Simulation summary

LDA run on Cu2 Sn1 (Fm-3m, #225) finished: V/N = 17 Å³ per atom
r2SCAN-L run on Cl6 Cs2 Ga1 Li1 (P-3m1, #164) finished: V/N = 27 Å³ per atom
GGA-PBEsol run on zinc-blende AlAs (F-43m), at 1.5 GPa finished: V/N = 22 Å³ per atom [expt.: AlAs (F-43m) at ambient pressure: volume 22.67 Å³/atom (diffraction)]
PET-OMAD-S+D3(BJ) (machine-learned potential) run on CsRbLi2SnSe4 (P2) finished: V/N = 27 Å³ per atom
SCAN run on Nb1 Rh1 (P4/mmm, #123) finished: V/N = 16 Å³ per atom [expt.: volume 15.38 Å³/atom (diffraction)]
GGA-PBEsol run on Cu (Fm-3m, #225) finished: V/N = 11 Å³ per atom [expt.: volume 11.81 Å³/atom (diffraction)]
SevenNet-l3i5 (machine-learned potential) run on As3 Cd1 Ge1 In2 Sb1 (Cm, #8) finished: V/N = 30 Å³ per atom
BLYP run on Ag1 Ir7 (P4/mmm, #123), -1.5% biaxial strain in the (110) plane finished: V/N = 16 Å³ per atom
HSE run on Ga1 Hf1 Pt1 Rh1 (I-4m2, #119) finished: V/N = 16 Å³ per atom
HISS run on Al1 Ga1 Pt1 Ru1 (F-43m, #216) finished: V/N = 13 Å³ per atom
GGA-PBEsol run on C1 Ge2 Nb1 Pb2 (I-4m2, #119) finished: V/N = 22 Å³ per atom
HSE run on TaRh (P4/mmm) finished: V/N = 15 Å³ per atom
vdW-DF-C09 run on zinc-blende GaSb (F-43m) finished: V/N = 29 Å³ per atom
r²SCAN run on C4 Si1 Ta1 V2 (P3m1, #156) finished: V/N = 12 Å³ per atom
PET-OMat-S (machine-learned potential) run on Hg1 Mg2 Te4 Zn1 (Pmm2, #25) finished: V/N = 34 Å³ per atom
SevenNet-l3i5 (machine-learned potential) run on zincblende InN, -4.5% biaxial strain in the (110) plane finished: V/N = 15 Å³ per atom [expt.: unstrained InN (P63mc): volume 15.39 Å³/atom (diffraction)]
HSE12+SOC run on Zr4W4Al3Ga (Amm2) finished: V/N = 18 Å³ per atom
PET-OMat-S (machine-learned potential) run on LiBaAgVSe4 (I-4) finished: V/N = 27 Å³ per atom
GGA-PBEsol run on Pt3S2SeOTe2 (Cm) finished: V/N = 19 Å³ per atom
HSE run on NiCuAl2 (R3m) finished: V/N = 13 Å³ per atom
PET-OMat-S (machine-learned potential) run on Mo1 Ta7 (Cmmm, #65), -0.8% biaxial strain in the (010) plane finished: V/N = 18 Å³ per atom
OFR2 run on Ag2 Ca1 Ge2 (I4/mmm, #139), +2% uniaxial strain along [110] finished: V/N = 20 Å³ per atom [expt.: unstrained Ag2 Ca1 Ge2 (I4/mmm): volume 20.49 Å³/atom (diffraction)]
GGA-PBEsol run on ordered Zr0.5Ti0.5N (P4/mmm, #123) finished: V/N = 11 Å³ per atom
PBE0 run on Au4 K1 Nb2 S8 Tl1 (Pm, #6) finished: V/N = 28 Å³ per atom
r²SCAN run on AlGa3PAsSb2 (Pm) finished: V/N = 25 Å³ per atom
GFN1-xTB (tight binding) run on As3 In5 P1 Sb1 (R3m, #160) finished: V/N = 29 Å³ per atom
TM run on Cu1 Mo1 Nb1 Ti1 (F-43m, #216), -1% biaxial strain in the (001) plane finished: V/N = 15 Å³ per atom
vdW-DF2 run on ScBr2I (C2/m) finished: V/N = 36 Å³ per atom
CHGNet 0.3.0 (machine-learned potential) run on zircon-type LaVO4 finished: V/N = 16 Å³ per atom [expt.: LaVO4 (P21/c): volume 13.91 Å³/atom (diffraction)]
GGA-PBEsol run on C1 Hf1 In1 Sc2 (P4/mmm, #123), +0.5% uniaxial strain along [110] finished: V/N = 18 Å³ per atom
GGA-PBEsol run on ZnPdAu6 (I4/mmm) finished: V/N = 16 Å³ per atom
MACE-MPA-0 (machine-learned potential) run on MgLu3O (Pm-3m) finished: V/N = 21 Å³ per atom